Calculated properties

According to PBE, double perovskite Ba2NiMoO6 (space group Fm-3m) (at 4 GPa) has a volume of 13.0 Å³/atom. When Ba2NiMoO6 (Fm-3m) at ambient pressure is measured, the volume is 13.03 Å³/atom (diffraction). According to PBE, In2Al8P5Sb5 (space group Cm) has a ΔHf of -0.28 eV/atom. According to PBEsol, Ba₂LaRuO₆ (space group P1̄) (+2% uniaxial strain along [100], other dimensions held) has a nearest-neighbor distance averaged over all atoms of 2.157 Å, a shortest Ru nearest-neighbour distance of 1.960 Å and a maximum first-shell Ru–neighbour separation r_max of 1.966 Å. According to GFN1-xTB (tight binding), Bi2Se (space group P-3m1) (+3% biaxial strain in the (10-10) plane, other dimensions held) (remark: doubtful: the cells may differ in a second way, such as a distortion that only some of them made, so their differences needn't come from the stated change) has a strain energy Es of -2.755 meV/atom and a mean in-plane normal stress in the tension-positive convention of 2.005 GPa. At the PBEsol level, Mn2FePtNi12 (space group Pmmm) (-1% biaxial strain in the (010) plane) shows a calculated bandgap of 0.00 eV. According to PET-OMat-S+D3(BJ) (machine-learned potential), WMoSe4 (space group P-6m2) (+0.75% biaxial strain in the (0001) plane) has a strain energy Es of 1.505 meV/atom and a mean in-plane normal stress in the tension-positive convention of 1.595 GPa. According to r2SCAN, CaPbTi₂O₆ (space group P4mm) (remark: doubtful) has an electron effective mass of 0.95 m0. At the PBEsol level, PtFeNi6 (space group Fm-3m) (+0.75% biaxial strain in the (001) plane) shows a density ρ of 11.13 g/cm3, a nearest-neighbor distance averaged over all atoms of 2.508 Å, a shortest Ni nearest-neighbour distance of 2.508 Å, a maximum first-shell Ni–neighbour separation r_max of 2.529 Å and an ε⊥ (normal to the (001) plane) of -0.892 %. According to PBE0@PBE, CdZn₂O₃ (space group Imm2) (+2% biaxial strain in the (001) plane) has a calculated Eg^dir of 2.204 eV. At the GW (G₀W₀@PBE) level, zinc blende AlP shows a calculated bandgap of 2.43 eV. Experiment gives AlP (F-43m) a band gap of 2.5 eV (300 K). At the PET-OMat-S (machine-learned potential) level, ZrTaInC (space group P-6m2) (remark: without LO-TO splitting) shows a highest Γ-point phonon frequency of 621 cm^-1. According to EAM (force field), CoAgCu (space group Imm2) (at 3 GPa) has a volume of 13.4 Å³/atom. At the PBEsol level, ordered Sn₀.₂₅Si₀.₇₅O₂ (space group Cmmm) shows a length of lattice vector a of 6.040 Å, a lattice parameter b of 6.223 Å, a unit cell dimension c of 5.666 Å, a density ρ of 5.161 g/cm3 and a nearest-neighbor distance averaged over all atoms of 1.808 Å. According to r2SCAN, CsTlCl₃ (space group Fm3̄m) has a calculated bandgap of 1.24 eV. As measured, CsTlCl3 (perovskite) has an optical gap of 2.5 eV (approximate value). According to PBEsol, Fe₂CoNiB₄ (space group Pm) (+1% biaxial strain in the (010) plane) has a volume of 7.7 Å³/atom. At the HSE06@PBE level, Ruddlesden-Popper Sr₂SnO₄ (space group I4/mmm) (+2% biaxial strain in the (001) plane) shows a calculated Eg^dir of 4.657 eV. As measured, unstrained Sr2SnO4 (Cmce) has an optical gap of 4.6 eV (roughly, at an unstated temperature, by optical absorption). At the LDA level, CoAu₆Si (space group P4/mmm) shows a volume of 15.7 Å³/atom. According to GW (G₀W₀@PBEsol), AlB3N4 (space group P-43m) has a calculated bandgap of 5.12 eV. According to PBE, TaSbS₅ (space group Pm) has a volume of 36.5 Å³/atom. According to HSE06@PBE, Hf2ZrGeO8 (space group P2/m) (-1.5% biaxial strain in the (001) plane) has a calculated Eg^dir of 4.494 eV. According to BLYP, Co₃NiSi₈ (space group Cmmm) has an average DOS within approximately ±0.4 eV of the Fermi level of 0.272 states/eV per atom. According to MACE-MPA-0 (machine-learned potential), In₄Ga₂P₃As₃ (space group Cm) has a G_Hill of 27.23 GPa, a polycrystalline Young's modulus (Hill) of 71.20 GPa, an isotropic Poisson ratio (VRH) of 0.307, an empirical Vickers hardness estimate of 4.112 GPa, a longitudinal sound speed in the polycrystalline material of 4.491 km s⁻¹ and a S-wave velocity of the polycrystalline material of 2.368 km s⁻¹. According to PBEsol, YGa₃N₄ (space group Pm3̄m) has a volume of 11.1 Å³/atom. According to MACE-MPA-0 (machine-learned potential), Li₃BIn (space group Pm3̄m) has a bulk modulus K of 29 GPa.